{"formula": "DyNi2P2", "sg": "I4/mmm, no. 139", "xc": "r2SCAN", "volume [Å³/atom]": 13.8}
{"formula": "BaCuLaTe3", "sg": "Cmcm, no. 63", "xc": "r2SCAN", "volume [Å³/atom]": 33.9, "experiment": "BaCuLaTe3 (Pnma): volume 32.60 Å³/atom (diffraction)"}
{"formula": "B2Ba2CaN4", "sg": "R-3m, no. 166", "xc": "HSE06", "volume [Å³/atom]": 17.0}
{"formula": "AgGa15O48Y16", "sg": "P-1, no. 2", "xc": "r2SCANh", "volume [Å³/atom]": 11.0}
{"formula": "S3Se3Sn3TaTi2", "sg": "P6_3, no. 173", "xc": "r2SCAN+rVV10", "volume [Å³/atom]": 22.3}
{"formula": "barium orthoborate", "sg": "R-3c, no. 167", "xc": "r2SCAN", "volume [Å³/atom]": 16.1}
{"formula": "cesium metaborate", "sg": "P4_12_12, no. 92", "xc": "r2SCAN+rVV10", "volume [Å³/atom]": 18.1, "experiment": "CsBO2 (R-3c): volume 18.71 Å³/atom (diffraction)"}
{"formula": "N8P4PbSn", "sg": "R3m, no. 160", "xc": "r2SCAN+rVV10", "volume [Å³/atom]": 13.8}
{"formula": "LaP2Pt6Sr", "sg": "P-4m2, no. 115", "xc": "r2SCAN", "volume [Å³/atom]": 18.5}
{"formula": "PdPt3Pb4", "sg": "P-62m", "xc": "r2SCAN", "volume [Å³/atom]": 23.1}
{"formula": "MgMn3Mo4O16", "sg": "Cm, no. 8", "xc": "r2SCAN+U", "volume [Å³/atom]": 14.1}
{"formula": "Al3BaLiN4", "sg": "P4_2/m, no. 84", "xc": "r2SCAN+rVV10", "volume [Å³/atom]": 12.0}
{"formula": "BaNiAs2O7", "sg": "P21/c", "xc": "r2SCAN+U", "volume [Å³/atom]": 14.6}
{"formula": "BaC3Hf12N12", "sg": "C2/m, no. 12", "xc": "r2SCAN", "volume [Å³/atom]": 14.2}
{"formula": "Au4Hf3Sn4", "sg": "Cm, no. 8", "xc": "r2SCAN", "volume [Å³/atom]": 23.9}
{"formula": "AgNb3S6", "sg": "P63/mcm", "xc": "r2SCAN", "volume [Å³/atom]": 19.9}